Relaxed structures from a DFT study of Sr on B's site in BN (F-43m)

They can include metastable forms and reference structures, such as a clean host or a free molecule. Learned potentials proposed many of the starting structures, and made any amorphous part.

A periodic cell (B63N64Sr, net moment 1 μB), relaxed in DD-RSH-CAM with forces of up to 0.32 eV/Å left:
128
Lattice="-7.2194 0 7.2194 0 7.2194 7.2194 -7.2194 7.2194 0" pbc="T T T"
Sr -7.211 7.227 0.252
N -2.705 2.703 2.695
N -4.516 4.514 2.695
N -6.332 6.33 2.686
N -8.108 8.107 2.686
B -1.806 1.804 3.602
B -3.611 3.608 3.601
B -5.415 5.412 3.602
B -7.22 7.218 3.609
B -5.401 9.037 3.637
N -4.513 2.706 4.502
N -6.317 4.514 4.503
N -2.709 4.51 4.501
N -8.123 6.315 4.508
N -4.517 6.314 4.503
N -9.924 8.122 4.503
N -6.316 8.122 4.509
N -8.124 9.922 4.503
B -3.607 1.805 5.405
B -5.414 3.611 5.405
B -1.807 3.606 5.405
B -7.218 5.414 5.412
B -3.614 5.412 5.405
B -9.025 7.22 5.412
B -5.415 7.216 5.412
B -7.222 9.023 5.412
B -3.617 9.025 5.41
B -5.413 10.822 5.41
N -6.314 2.712 6.316
N -8.12 4.514 6.312
N -4.515 4.512 6.305
N -9.925 6.318 6.312
N -6.318 6.316 6.311
N -2.716 6.311 6.314
N -11.725 8.125 6.316
N -8.122 8.12 6.311
N -4.516 8.118 6.312
N -9.926 9.923 6.305
N -6.32 9.923 6.312
N -8.127 11.723 6.315
B -7.211 3.614 7.213
B -3.611 3.608 7.208
B -9.023 5.415 7.217
B -5.415 5.414 7.214
B -10.824 7.227 7.213
B -7.22 7.218 7.217
B -3.615 7.209 7.213
B -9.024 9.024 7.214
B -5.417 9.021 7.217
B -12.548 9.109 7.228
B -7.229 10.823 7.213
B -9.107 12.551 7.232
N -8.104 2.705 8.109
N -9.926 4.513 8.116
N -6.313 4.516 8.119
N -11.732 6.334 8.109
N -8.121 6.317 8.116
N -4.518 6.311 8.119
N -9.922 8.126 8.119
N -6.319 8.119 8.117
N -2.708 8.103 8.109
N -8.127 9.921 8.119
N -4.514 9.924 8.116
N -11.675 9.983 8.126
N -9.986 11.671 8.123
N -6.335 11.731 8.109
N -13.2 8.457 8.383
N -8.444 13.214 8.366
B -9.023 3.61 9.018
B -5.399 3.638 9.034
B -10.828 5.416 9.018
B -7.219 5.416 9.023
B -3.635 5.399 9.032
B -9.022 7.219 9.022
B -5.418 7.218 9.022
B -10.8 9.039 9.034
B -7.221 9.021 9.022
B -3.613 9.02 9.018
B -9.039 10.803 9.032
B -5.419 10.826 9.018
B -12.54 7.268 9.086
B -14.389 9.118 9.086
B -7.277 12.543 9.079
B -9.115 14.381 9.079
N -8.123 4.511 9.919
N -9.927 6.315 9.919
N -6.317 6.315 9.921
N -8.123 8.121 9.921
N -4.514 8.121 9.919
N -9.924 9.924 9.933
N -6.317 9.925 9.919
N -11.734 11.734 9.933
N -11.68 8.133 9.974
N -13.525 9.978 9.974
N -8.131 11.679 9.974
N -9.979 13.526 9.974
B -7.218 3.619 10.836
B -9.022 5.416 10.824
B -5.413 5.412 10.825
B -10.819 7.22 10.836
B -7.22 7.218 10.827
B -3.62 7.215 10.835
B -9.027 9.025 10.825
B -5.418 9.02 10.823
B -10.829 10.829 10.835
B -7.223 10.818 10.835
B -9.037 12.62 10.852
N -8.121 6.318 11.718
N -9.961 8.117 11.696
N -6.32 8.118 11.719
N -11.73 9.928 11.736
N -8.119 9.958 11.697
N -13.541 11.697 11.696
N -9.929 11.729 11.736
N -11.699 13.539 11.697
B -9.053 7.257 12.589
B -7.262 9.048 12.589
B -9.027 10.835 12.629
B -14.401 12.605 12.59
B -10.823 12.63 12.629
B -12.608 14.396 12.589
N -8.316 8.309 13.315
N -13.347 13.343 13.315
N -9.96 9.959 13.534
N -11.699 11.697 13.534
B -9.061 9.056 14.372
B -10.83 10.828 14.431
B -12.601 12.597 14.372

A periodic cell (B63N64Sr, charge -1), relaxed in DD-RSH-CAM with forces of up to 0.23 eV/Å left:
128
Lattice="-7.2194 0 7.2194 0 7.2194 7.2194 -7.2194 7.2194 0" pbc="T T T"
Sr -7.22 7.222 0.027
N -2.705 2.704 2.702
N -4.515 4.513 2.702
N -6.327 6.326 2.705
N -8.113 8.111 2.705
B -3.61 3.609 3.609
B -5.419 5.418 3.607
B -7.22 7.218 3.609
B -9.021 9.019 3.607
N -4.514 2.705 4.511
N -6.316 4.513 4.511
N -2.706 4.513 4.511
N -8.124 6.314 4.514
N -4.514 6.315 4.511
N -9.925 8.122 4.511
N -6.316 8.123 4.513
N -8.124 9.924 4.511
B -5.418 3.607 5.417
B -7.219 5.413 5.414
B -3.609 5.417 5.418
B -9.025 7.219 5.414
B -5.415 7.218 5.414
B -10.831 9.02 5.417
B -7.22 9.023 5.414
B -9.022 10.83 5.418
N -6.325 2.708 6.323
N -8.123 4.515 6.313
N -4.515 4.513 6.313
N -9.923 6.314 6.314
N -6.319 6.317 6.316
N -2.709 6.324 6.323
N -11.73 8.113 6.323
N -8.121 8.12 6.316
N -4.516 8.122 6.313
N -9.925 9.924 6.313
N -6.316 9.922 6.313
N -8.115 11.73 6.323
B -7.218 3.608 7.219
B -9.025 5.413 7.22
B -5.415 5.413 7.219
B -10.83 7.22 7.219
B -7.22 7.219 7.219
B -3.61 7.217 7.219
B -9.025 9.024 7.219
B -5.415 9.023 7.219
B -10.829 10.828 7.225
B -7.221 10.829 7.219
B -12.581 9.077 7.278
B -9.078 12.58 7.279
N -8.112 2.707 8.11
N -9.926 4.512 8.121
N -6.315 4.515 8.122
N -11.731 6.326 8.111
N -8.121 6.317 8.119
N -4.516 6.314 8.122
N -9.924 8.123 8.122
N -6.318 8.12 8.119
N -2.709 8.111 8.111
N -8.125 9.922 8.122
N -4.514 9.925 8.12
N -11.683 9.975 8.121
N -9.976 11.681 8.122
N -6.327 11.73 8.11
N -13.266 8.392 8.385
N -8.395 13.264 8.386
B -9.02 3.606 9.02
B -10.832 5.418 9.02
B -7.22 5.413 9.025
B -9.025 7.219 9.025
B -5.415 7.218 9.024
B -10.816 9.033 9.034
B -7.22 9.024 9.024
B -3.608 9.019 9.02
B -12.625 10.841 9.033
B -9.035 10.815 9.034
B -5.42 10.83 9.019
B -10.843 12.623 9.034
B -12.581 7.281 9.076
B -14.377 9.077 9.076
B -7.283 12.578 9.077
B -9.08 14.375 9.077
N -8.124 4.512 9.923
N -9.926 6.314 9.923
N -6.316 6.314 9.921
N -8.124 8.123 9.921
N -4.514 8.122 9.923
N -9.927 9.925 9.927
N -6.316 9.925 9.922
N -11.732 11.73 9.926
N -11.683 8.121 9.974
N -13.536 9.974 9.974
N -8.123 11.682 9.974
N -9.976 13.534 9.975
B -9.021 5.417 10.83
B -10.829 7.224 10.83
B -7.22 7.218 10.829
B -12.625 9.032 10.843
B -9.033 9.032 10.818
B -5.419 9.02 10.829
B -14.434 10.828 10.83
B -10.829 10.828 10.83
B -7.225 10.828 10.83
B -12.626 12.624 10.817
B -9.034 12.623 10.844
B -10.83 14.432 10.83
N -8.115 6.323 11.726
N -9.974 8.121 11.683
N -6.325 8.114 11.726
N -11.731 9.926 11.73
N -8.122 9.972 11.683
N -13.536 11.684 11.683
N -9.928 11.729 11.731
N -11.685 13.535 11.683
B -9.073 7.278 12.583
B -10.842 9.031 12.625
B -7.279 9.072 12.582
B -12.626 10.816 12.625
B -9.032 10.84 12.626
B -14.379 12.584 12.582
B -10.817 12.625 12.625
B -12.585 14.379 12.582
N -8.38 8.378 13.271
N -13.278 13.277 13.269
N -9.973 9.972 13.535
N -11.686 11.685 13.534
B -9.075 9.073 14.375
B -10.83 10.828 14.433
B -12.584 12.583 14.375

A periodic cell (B63N64Sr, net moment 1 μB), relaxed in DD-RSH-CAM with forces of up to 0.40 eV/Å left:
128
Lattice="-7.2194 0 7.2194 0 7.2194 7.2194 -7.2194 7.2194 0" pbc="T T T"
B -3.601 3.6 0.007
B -3.611 1.805 1.807
B -5.417 3.61 1.811
B -1.806 3.61 1.806
B -3.61 5.416 1.811
N -2.712 2.711 2.709
N -4.519 4.519 2.707
N -6.333 6.33 2.708
N -8.124 8.121 2.712
B -3.605 0.005 3.605
B -5.417 1.811 3.609
B -1.808 1.805 3.61
B -7.228 3.611 3.616
B -3.614 3.613 3.613
B -0.007 3.601 3.602
B -9.035 5.41 3.626
B -5.423 5.422 3.613
B -1.811 5.416 3.609
B -7.228 7.226 3.614
B -3.614 7.226 3.615
B -5.412 9.032 3.623
N -4.518 2.711 4.515
N -6.32 4.517 4.514
N -2.71 4.518 4.515
N -8.127 6.319 4.516
N -4.518 6.319 4.514
N -9.93 8.127 4.515
N -6.32 8.126 4.516
N -8.128 9.929 4.514
B -3.61 1.812 5.415
B -9.03 3.62 5.413
B -5.422 3.615 5.421
B -1.813 3.61 5.415
B -10.798 5.403 5.403
B -7.222 5.417 5.418
B -3.615 5.421 5.421
B -9.024 7.223 5.416
B -5.419 7.221 5.418
B -7.224 9.024 5.416
B -3.621 9.03 5.413
B -5.404 10.798 5.404
N -6.327 2.713 6.325
N -8.126 4.517 6.317
N -4.517 4.516 6.317
N -9.925 6.316 6.314
N -6.321 6.32 6.319
N -2.712 6.327 6.328
N -11.737 8.114 6.319
N -8.125 8.124 6.318
N -4.518 8.126 6.317
N -9.929 9.929 6.317
N -6.317 9.924 6.314
N -8.112 11.738 6.322
B -7.224 3.613 7.224
B -3.616 3.612 7.227
B -9.024 5.415 7.223
B -5.418 5.417 7.222
B -10.827 7.222 7.217
B -7.222 7.221 7.221
B -3.614 7.224 7.226
B -9.027 9.027 7.22
B -5.416 9.023 7.223
B -7.221 10.827 7.218
B -12.602 9.084 7.278
B -9.093 12.597 7.286
N -8.121 2.716 8.12
N -9.93 4.516 8.125
N -6.319 4.517 8.124
N -11.737 6.325 8.107
N -8.124 6.32 8.122
N -4.519 6.318 8.125
N -9.928 8.124 8.12
N -6.32 8.124 8.122
N -2.716 8.12 8.122
N -8.124 9.928 8.121
N -4.517 9.929 8.125
N -11.693 9.969 8.123
N -9.974 11.689 8.124
N -6.326 11.738 8.108
N -13.317 8.373 8.36
N -8.389 13.309 8.381
B -5.411 3.622 9.032
B -7.223 5.415 9.023
B -3.625 5.41 9.034
B -9.026 7.221 9.025
B -5.416 7.223 9.024
B -10.821 9.034 9.033
B -7.221 9.026 9.026
B -9.035 10.818 9.034
B -12.599 7.287 9.082
B -14.403 9.077 9.072
B -7.291 12.596 9.091
B -9.083 14.399 9.081
N -8.128 4.517 9.927
N -9.929 6.319 9.926
N -6.316 6.316 9.922
N -8.123 8.123 9.925
N -4.518 8.127 9.928
N -9.928 9.927 9.927
N -6.32 9.929 9.926
N -11.733 11.731 9.925
N -11.693 8.125 9.968
N -13.54 9.971 9.97
N -8.126 11.689 9.972
N -9.978 13.54 9.976
B -5.404 5.403 10.798
B -7.218 7.221 10.825
B -9.032 9.033 10.822
B -10.829 10.827 10.829
N -8.112 6.323 11.731
N -9.967 8.124 11.694
N -6.321 8.114 11.732
N -11.732 9.925 11.731
N -8.124 9.966 11.694
N -13.529 11.684 11.682
N -9.926 11.73 11.732
N -11.685 13.528 11.683
B -14.428 12.549 12.54
B -12.55 14.433 12.546
B -9.078 7.283 12.602
B -7.279 9.079 12.603
N -13.203 13.217 13.193
N -8.351 8.356 13.321
N -9.968 9.967 13.539
N -11.684 11.683 13.527
B -9.067 9.07 14.403
B -12.542 12.547 14.425
Sr -14.348 14.31 14.38

A periodic cell (B63N64Sr, charge +1), relaxed in DD-RSH-CAM with forces of up to 0.23 eV/Å left:
128
Lattice="-7.2194 0 7.2194 0 7.2194 7.2194 -7.2194 7.2194 0" pbc="T T T"
Sr -7.217 7.227 0.436
N -2.705 2.703 2.691
N -4.516 4.514 2.691
N -6.332 6.332 2.68
N -8.106 8.106 2.681
B -1.812 1.81 3.603
B -3.611 3.608 3.597
B -9.039 5.4 3.641
B -5.409 5.407 3.602
B -7.219 7.218 3.615
B -5.401 9.038 3.642
N -4.511 2.708 4.495
N -6.316 4.515 4.498
N -2.711 4.508 4.495
N -8.123 6.315 4.506
N -4.518 6.314 4.497
N -9.923 8.122 4.498
N -6.316 8.122 4.506
N -8.124 9.921 4.498
B -3.604 1.807 5.394
B -9.024 3.612 5.414
B -5.412 3.614 5.394
B -1.81 3.601 5.394
B -10.826 5.415 5.413
B -7.216 5.414 5.412
B -3.619 5.409 5.393
B -9.024 7.222 5.412
B -5.416 7.214 5.412
B -7.224 9.023 5.412
B -3.614 9.023 5.413
B -5.416 10.825 5.413
N -6.305 2.719 6.305
N -8.117 4.514 6.311
N -4.515 4.511 6.301
N -9.924 6.321 6.311
N -6.317 6.316 6.309
N -2.724 6.302 6.303
N -11.718 8.133 6.305
N -8.122 8.121 6.309
N -4.516 8.116 6.311
N -9.927 9.924 6.301
N -6.322 9.923 6.311
N -8.135 11.716 6.303
B -5.317 1.9 7.173
B -7.206 3.621 7.209
B -3.61 3.609 7.187
B -1.902 5.318 7.171
B -9.021 5.417 7.216
B -5.417 5.415 7.212
B -10.816 7.232 7.209
B -7.22 7.218 7.216
B -3.624 7.204 7.208
B -9.023 9.022 7.212
B -5.419 9.02 7.216
B -7.234 10.816 7.208
N -8.099 2.708 8.109
N -9.925 4.513 8.113
N -6.311 4.517 8.119
N -11.729 6.339 8.109
N -8.12 6.318 8.115
N -4.519 6.309 8.119
N -9.921 8.128 8.118
N -6.319 8.119 8.115
N -2.712 8.098 8.108
N -8.129 9.92 8.118
N -4.515 9.924 8.114
N -11.674 9.983 8.141
N -9.984 11.674 8.139
N -6.34 11.728 8.108
N -13.182 8.471 8.322
N -8.468 13.192 8.31
B -9.026 3.615 9.018
B -5.401 3.648 9.038
B -10.823 5.413 9.018
B -7.22 5.419 9.022
B -3.648 5.4 9.037
B -9.019 7.218 9.022
B -5.421 7.218 9.022
B -10.789 9.037 9.038
B -7.22 9.018 9.022
B -3.618 9.024 9.018
B -9.038 10.79 9.037
B -5.415 10.821 9.018
B -7.181 1.935 9.09
B -1.934 7.179 9.085
B -12.501 7.258 9.09
B -7.26 12.504 9.086
N -8.123 4.511 9.917
N -9.926 6.315 9.917
N -6.317 6.315 9.92
N -8.123 8.121 9.92
N -4.514 8.121 9.918
N -9.922 9.922 9.938
N -6.318 9.925 9.918
N -11.736 11.735 9.938
N -11.676 8.138 9.974
N -13.52 9.981 9.974
N -8.138 11.678 9.971
N -9.979 13.52 9.971
B -7.223 3.63 10.843
B -9.022 5.416 10.82
B -5.418 5.417 10.83
B -10.809 7.216 10.842
B -7.22 7.218 10.823
B -3.63 7.22 10.841
B -9.022 9.02 10.829
B -5.419 9.019 10.821
B -10.829 10.829 10.841
B -7.218 10.808 10.842
N -8.122 6.316 11.714
N -9.95 8.117 11.707
N -6.319 8.119 11.715
N -11.73 9.928 11.738
N -8.119 9.947 11.709
N -13.541 11.709 11.708
N -9.928 11.729 11.739
N -11.709 13.539 11.708
B -7.193 5.404 12.597
B -9.037 7.244 12.595
B -5.405 7.19 12.596
B -7.249 9.031 12.598
N -8.272 8.262 13.355
N -13.392 13.39 13.356
N -9.95 9.949 13.536
N -11.708 11.707 13.535
B -9.05 9.045 14.373
B -10.829 10.828 14.431
B -12.611 12.609 14.373

A periodic cell (B63N64Sr, charge +1), relaxed in DD-RSH-CAM with forces of up to 0.29 eV/Å left:
128
Lattice="-7.2194 0 7.2194 0 7.2194 7.2194 -7.2194 7.2194 0" pbc="T T T"
Sr -7.216 7.215 0.252
N -2.706 2.704 2.697
N -4.514 4.513 2.697
N -6.328 6.327 2.69
N -8.111 8.109 2.689
B -1.813 1.812 3.611
B -3.61 3.608 3.603
B -0.004 3.621 3.616
B -9.037 5.401 3.641
B -5.407 5.405 3.611
B -7.22 7.218 3.618
B -3.598 7.215 3.616
B -5.402 9.036 3.641
N -4.512 2.707 4.503
N -6.316 4.513 4.504
N -2.708 4.51 4.503
N -8.123 6.315 4.508
N -4.515 6.314 4.504
N -9.925 8.123 4.504
N -6.317 8.122 4.508
N -8.124 9.924 4.504
B -3.607 1.807 5.402
B -5.412 3.612 5.403
B -1.809 3.606 5.402
B -7.217 5.413 5.415
B -3.614 5.41 5.402
B -9.025 7.221 5.415
B -5.415 7.215 5.415
B -7.223 9.024 5.415
B -3.618 9.025 5.409
B -5.414 10.822 5.409
N -6.313 2.709 6.315
N -8.12 4.512 6.312
N -4.513 4.511 6.306
N -9.926 6.319 6.312
N -6.317 6.316 6.311
N -2.711 6.312 6.315
N -11.728 8.125 6.315
N -8.122 8.121 6.311
N -4.514 8.118 6.312
N -9.926 9.925 6.306
N -6.32 9.925 6.312
N -8.126 11.728 6.315
B -5.324 1.894 7.202
B -7.212 3.617 7.214
B -3.61 3.608 7.201
B -1.897 5.323 7.202
B -9.023 5.416 7.218
B -5.417 5.415 7.213
B -10.821 7.227 7.213
B -7.22 7.218 7.217
B -3.619 7.21 7.214
B -9.023 9.022 7.213
B -5.417 9.021 7.218
B -7.228 10.82 7.214
N -8.106 2.704 8.11
N -9.926 4.511 8.116
N -6.314 4.516 8.118
N -11.732 6.331 8.11
N -8.121 6.317 8.115
N -4.518 6.312 8.118
N -9.922 8.124 8.118
N -6.318 8.12 8.116
N -2.706 8.105 8.11
N -8.126 9.92 8.118
N -4.513 9.925 8.116
N -11.681 9.976 8.132
N -9.978 11.679 8.132
N -6.333 11.732 8.11
N -13.197 8.459 8.397
N -8.462 13.196 8.398
B -9.027 3.615 9.02
B -5.404 3.644 9.033
B -10.823 5.411 9.021
B -7.221 5.418 9.022
B -3.646 5.403 9.033
B -9.02 7.217 9.021
B -5.42 7.22 9.022
B -10.794 9.034 9.033
B -7.219 9.019 9.021
B -3.616 9.025 9.021
B -9.035 10.792 9.033
B -5.412 10.822 9.021
B -7.201 1.907 9.095
B -12.531 7.236 9.096
B -1.909 7.2 9.096
B -7.238 12.529 9.096
N -8.124 4.511 9.919
N -9.927 6.314 9.919
N -6.317 6.316 9.918
N -8.122 8.121 9.918
N -4.513 8.123 9.919
N -9.924 9.923 9.931
N -6.316 9.925 9.919
N -11.735 11.734 9.931
N -11.686 8.133 9.967
N -13.525 9.972 9.967
N -8.134 11.684 9.967
N -9.974 13.523 9.968
B -9.022 5.416 10.823
B -5.416 5.414 10.822
B -7.22 7.219 10.823
B -3.623 7.222 10.835
B -9.024 9.023 10.821
B -5.418 9.021 10.823
B -10.83 10.828 10.834
B -7.216 10.815 10.835
N -8.121 6.318 11.717
N -9.962 8.119 11.693
N -6.319 8.119 11.717
N -11.731 9.928 11.735
N -8.12 9.96 11.693
N -13.54 11.697 11.694
N -9.93 11.729 11.734
N -11.698 13.539 11.693
B -9.053 7.256 12.581
B -7.258 9.05 12.581
B -9.027 10.836 12.628
B -14.401 12.608 12.582
B -10.823 12.632 12.628
B -12.608 14.4 12.582
N -8.313 8.31 13.311
N -13.349 13.35 13.315
N -9.96 9.958 13.532
N -11.7 11.699 13.533
B -9.063 9.061 14.369
B -10.83 10.828 14.431
B -12.597 12.597 14.37

A periodic cell (B63N64Sr, charge +2, net moment 1 μB), relaxed in DD-RSH-CAM with forces of up to 0.33 eV/Å left:
128
Lattice="-7.2194 0 7.2194 0 7.2194 7.2194 -7.2194 7.2194 0" pbc="T T T"
B -3.62 3.619 0.004
Sr -0.089 0.074 0.137
B -3.619 1.811 1.812
B -1.812 3.619 1.812
B -3.603 5.408 1.804
N -2.705 2.704 2.702
N -4.511 4.51 2.701
N -6.323 6.321 2.691
N -8.11 8.108 2.694
B -3.62 0.002 3.62
B -1.813 1.811 3.618
B -7.204 3.604 3.607
B -3.608 3.608 3.607
B -0.004 3.619 3.62
B -9.033 5.403 3.641
B -5.402 5.401 3.612
B -1.805 5.407 3.602
B -7.216 7.214 3.621
B -3.606 7.203 3.607
B -5.405 9.03 3.638
N -4.509 2.705 4.506
N -6.311 4.509 4.506
N -2.705 4.509 4.507
N -8.12 6.314 4.51
N -4.51 6.31 4.506
N -9.924 8.122 4.507
N -6.315 8.119 4.509
N -8.123 9.923 4.507
B -3.602 1.805 5.407
B -9.03 3.634 5.407
B -5.401 3.614 5.401
B -1.805 3.602 5.408
B -10.822 5.412 5.412
B -7.214 5.415 5.415
B -3.614 5.401 5.402
B -9.023 7.221 5.418
B -5.416 7.213 5.415
B -7.222 9.021 5.417
B -3.636 9.028 5.407
B -5.414 10.82 5.412
N -6.317 2.7 6.315
N -8.12 4.512 6.312
N -4.509 4.509 6.308
N -9.924 6.316 6.314
N -6.316 6.315 6.312
N -2.698 6.317 6.318
N -11.726 8.12 6.318
N -8.12 8.119 6.313
N -4.513 8.118 6.313
N -9.924 9.923 6.309
N -6.317 9.922 6.314
N -8.12 11.727 6.32
B -7.214 3.623 7.213
B -3.606 3.604 7.204
B -9.023 5.418 7.221
B -5.416 5.414 7.212
B -10.818 7.221 7.218
B -7.219 7.218 7.218
B -3.623 7.213 7.214
B -9.021 9.019 7.215
B -5.419 9.021 7.221
B -12.541 9.096 7.209
B -7.222 10.816 7.218
B -9.099 12.537 7.214
N -8.11 2.699 8.108
N -9.925 4.509 8.12
N -6.315 4.512 8.117
N -11.729 6.324 8.115
N -8.12 6.315 8.117
N -4.514 6.314 8.117
N -9.921 8.121 8.119
N -6.316 8.119 8.117
N -2.699 8.108 8.108
N -8.122 9.919 8.119
N -4.511 9.924 8.12
N -11.687 9.967 8.127
N -9.97 11.683 8.13
N -6.325 11.728 8.115
N -13.221 8.415 8.392
N -8.422 13.209 8.406
B -5.406 3.637 9.031
B -7.222 5.417 9.022
B -3.641 5.404 9.032
B -9.02 7.215 9.02
B -5.418 7.221 9.022
B -10.798 9.028 9.029
B -7.216 9.019 9.02
B -9.03 10.793 9.03
B -5.409 10.822 9.023
B -12.542 7.217 9.088
B -14.422 9.11 9.104
B -7.218 12.538 9.093
B -9.114 14.419 9.109
N -8.123 4.509 9.922
N -9.925 6.311 9.922
N -6.317 6.316 9.921
N -8.122 8.121 9.919
N -4.51 8.122 9.922
N -9.927 9.923 9.926
N -6.312 9.924 9.922
N -11.735 11.731 9.927
N -11.69 8.128 9.964
N -13.526 9.966 9.965
N -8.132 11.685 9.966
N -9.97 13.522 9.967
B -5.413 5.412 10.821
B -7.219 7.219 10.817
B -9.028 9.026 10.8
B -5.407 9.024 10.821
B -10.832 10.829 10.832
N -8.119 6.321 11.724
N -9.963 8.127 11.69
N -6.32 8.119 11.723
N -11.733 9.926 11.733
N -8.128 9.962 11.69
N -13.536 11.699 11.698
N -9.929 11.73 11.733
N -11.7 13.536 11.698
B -9.087 7.211 12.546
B -7.208 9.088 12.546
B -14.393 12.597 12.593
B -12.596 14.394 12.592
N -8.388 8.394 13.233
N -13.354 13.357 13.343
N -9.964 9.963 13.525
N -11.702 11.7 13.534
B -9.104 9.105 14.424
B -12.598 12.598 14.39

A periodic cell (B63N64Sr, charge +2, net moment 1 μB), relaxed in HSE06 with forces of up to 0.15 eV/Å left:
128
Lattice="-7.2194 0 7.2194 0 7.2194 7.2194 -7.2194 7.2194 0" pbc="T T T"
B -3.607 3.612 0.02
B -3.615 1.815 1.816
B -5.404 3.604 1.816
B -1.806 3.615 1.811
B -3.603 5.413 1.811
B -7.22 5.343 1.888
B -9.096 7.217 1.889
N -2.705 2.708 2.706
N -4.511 4.513 2.706
N -6.325 6.321 2.703
N -8.117 8.113 2.702
B -3.609 0.017 3.615
B -5.404 1.815 3.606
B -1.806 1.81 3.614
B -7.202 3.61 3.614
B -3.609 3.61 3.611
B -0.007 3.603 3.603
B -9.031 5.408 3.639
B -5.409 5.413 3.614
B -1.812 5.407 3.601
B -7.22 7.218 3.618
B -3.616 7.212 3.603
B -5.412 9.026 3.621
N -4.51 2.708 4.512
N -6.312 4.514 4.511
N -2.706 4.513 4.511
N -8.123 6.315 4.513
N -4.512 6.315 4.511
N -9.923 8.126 4.511
N -6.317 8.121 4.512
N -8.123 9.926 4.511
B -7.215 1.886 5.35
B -12.552 7.223 5.35
B -3.603 1.811 5.413
B -9.029 3.638 5.41
B -5.408 3.616 5.413
B -1.812 3.599 5.407
B -10.8 5.409 5.41
B -7.216 5.418 5.418
B -3.62 5.407 5.407
B -9.02 7.222 5.418
B -5.419 7.216 5.415
B -7.222 9.019 5.416
B -3.637 9.031 5.408
B -5.407 10.801 5.408
N -6.321 2.71 6.319
N -8.123 4.516 6.314
N -4.511 4.514 6.313
N -9.922 6.316 6.314
N -6.317 6.318 6.316
N -2.702 6.324 6.324
N -11.728 8.117 6.319
N -8.121 8.121 6.316
N -4.514 8.123 6.316
N -9.924 9.927 6.313
N -6.316 9.925 6.316
N -8.114 11.736 6.324
B -9.091 1.887 7.224
B -7.219 3.62 7.218
B -3.617 3.602 7.212
B -12.552 5.348 7.225
B -9.02 5.418 7.223
B -5.419 5.415 7.217
B -10.818 7.219 7.219
B -7.219 7.219 7.219
B -3.624 7.22 7.221
Sr -0.076 7.155 7.177
B -9.023 9.02 7.217
B -5.417 9.021 7.224
B -7.218 10.814 7.222
B -9.105 12.553 7.232
B -12.583 9.073 7.263
N -8.117 2.709 8.114
N -9.924 4.513 8.125
N -6.317 4.514 8.12
N -11.729 6.32 8.115
N -8.12 6.318 8.12
N -4.514 6.317 8.122
N -9.924 8.121 8.12
N -6.316 8.122 8.121
N -2.701 8.115 8.117
N -8.121 9.925 8.122
N -4.511 9.927 8.125
N -11.691 9.966 8.122
N -9.968 11.69 8.131
N -6.322 11.737 8.117
N -13.316 8.339 8.324
N -8.418 13.238 8.422
B -5.41 3.621 9.027
B -7.221 5.416 9.02
B -3.638 5.406 9.033
B -9.023 7.217 9.02
B -5.417 7.223 9.022
B -10.818 9.028 9.027
B -7.215 9.021 9.023
B -9.033 10.8 9.033
B -12.585 7.265 9.067
B -14.392 9.071 9.067
N -8.123 4.514 9.926
N -9.924 6.315 9.926
N -6.315 6.317 9.924
N -8.121 8.123 9.925
N -4.511 8.126 9.926
N -9.928 9.925 9.925
N -6.312 9.927 9.926
N -11.733 11.73 9.925
N -11.694 8.123 9.963
N -13.534 9.963 9.962
N -8.131 11.689 9.969
N -9.969 13.527 9.969
B -5.406 5.408 10.803
B -7.217 7.221 10.816
B -9.031 9.032 10.803
B -10.831 10.827 10.829
N -8.113 6.325 11.736
N -9.965 8.132 11.692
N -6.321 8.117 11.737
N -11.733 9.925 11.729
N -8.13 9.966 11.692
N -13.525 11.694 11.693
N -9.927 11.731 11.731
N -11.692 13.528 11.692
B -9.101 7.231 12.557
B -14.428 12.558 12.559
N -8.404 8.419 13.253
N -13.239 13.255 13.256
N -9.966 9.967 13.527
N -11.691 11.692 13.527
